crystal & symmetry & case & theory & remark & result & measured \\
\hline
ZnNiAl & Imma & at 3 GPa & DFT (PBEsol) & - & unit cell dimension a 4.704 Å; lattice constant b 4.886 Å; c 6.601 Å; density 6.614 g/cm3; average nearest-neighbour interatomic distance 2.474 Å; average distance from the Al site to its 16 nearest neighbors 2.818 Å & - \\
La2ScAlO6 & P4/mmm & - & DFT (PBE) & - & volume per atom 12.3 Å³/atom & - \\
ordered Sn$_{0.125}$Ge$_{0.125}$Si$_{0.75}$ & R3m & - & hybrid DFT (HSE06) & - & theoretical direct band gap 0.845 eV & - \\
V$_{2}$Al$_{2}$Cs$_{2}$O$_{9}$ & P-1 & - & PBE+U & - & maximum atom-resolved spin moment 0.000 μ_B & - \\
RuSrNO$_{2}$ & P4/mmm & - & DFT (PBEsol) & - & magnetic moment 0.09 μB per atom & - \\
Bi$_{2}$S$_{3}$ & - & two-dimensional (2D) nanosheet, both in-plane lattice constants changed by -1% & DFT-LDA & - & CBM depth below vacuum 5.39 eV & - \\
Mo2S3Te & P3m1 & +1.5% uniaxial strain along [0001] & PBE+D3(BJ) & - & E$_{strain}$ 0.653 meV atom⁻¹; axial stress under uniaxial loading (tensile positive) 0.924 GPa & - \\
Cu$_{4}$Ag$_{2}$PtNi & P4/mmm & under biaxial strain of -1.2% in the (001) plane & PET-OMAD-S (machine-learned potential) & - & volume per atom 12.9 Å³/atom & - \\
spinel In$_{2}$MnO$_{4}$ & - & under biaxial strain of -1.5% in the (001) plane & DFT (PBE) & - & maximum atom-resolved spin moment 3.972 μ_B; E$_{strain}$ 3.285 meV atom⁻¹; average in-plane stress (tensile positive) -2.646 GPa & - \\
SnZrMg$_{2}$S$_{6}$ & R3 & - & PET-OMat-S (machine-learned potential) & - & bulk elastic modulus 67 GPa & - \\
CuPt & P4/mmm & at 9 GPa & PET-OMat-S (machine-learned potential) & - & minimum optical phonon frequency ω$_{min}$ at the Γ point (imaginary modes negative) 175.9 1/cm & - \\
ZnNiLa$_{2}$Sb$_{4}$ & P-4m2 & at 4 GPa & DFT (PBEsol) & - & volume per atom 22.9 Å³/atom & - \\
SiO$_{2}$ & P6$_{2}$22 & under biaxial strain of +3% in the (0001) plane & DFT (PBEsol) & - & theoretical direct band gap 5.782 eV & unstrained SiO2 (P42/mnm): optical gap 8.75 eV (single crystal, 290 K, optical absorption threshold) \\
NiCo$_{3}$Fe$_{4}$ & Pmm2 & under biaxial strain of -1% in the (010) plane & DFT (PBEsol) & - & magnetic moment 1.87 μB per atom & - \\
CrAl$_{5}$La$_{3}$O$_{14}$ & C2 & - & PBE+U & - & magnetic moment 0.09 μB per atom & - \\
MoPt2-type Ni$_{2}$V & - & - & DFT (PBEsol) & without LO-TO splitting & highest-frequency Γ mode without LO–TO splitting 278 1/cm & - \\
ReWCo$_{2}$O$_{8}$ & P2 & - & DFT (PBE) & - & enthalpy of formation -1.48 eV/atom & - \\
ZnSiSb$_{2}$ & R3m & - & MACE-MPA-0 (machine-learned potential) & - & minimum optical phonon frequency ω$_{min}$ at the Γ point (imaginary modes negative) 43.09 1/cm & - \\
Cu3NiO3 & R-3c & - & DFT (r2SCAN) & - & maximum atom-resolved spin moment 1.510 μ_B & - \\
CuO & P4$_{2}$/mmc & - & MACE-MPA-0 (machine-learned potential) & - & volume per atom 11.2 Å³/atom & CuO (C2/c): volume 10.11 Å³/atom (diffraction) \\
GaInCu$_{2}$O$_{4}$ & P-6m2 & under uniaxial strain of -0.75% in the [0001] direction & PBE0 & - & theoretical electronic band gap 2.42 eV & - \\
CrWNbSi$_{6}$ & I4mm & - & PET-OMat-S (machine-learned potential) & - & G$_{Hill}$ 141.9 GPa; modulus of elasticity (Hill average) 340.1 GPa; C11 303.9 GPa; C12 133.6 GPa; C13 100.5 GPa; C33 419.9 GPa & - \\
LuYSi2O7 & C2/c & - & DFT-LDA & - & theoretical electronic band gap 4.58 eV & - \\
ordered In$_{0.75}$Ga$_{0.25}$Te & - & two-dimensional (2D) nanosheet, both in-plane lattice constants changed by +4.5% & HSE06@PBE & - & theoretical electronic band gap 1.07 eV & - \\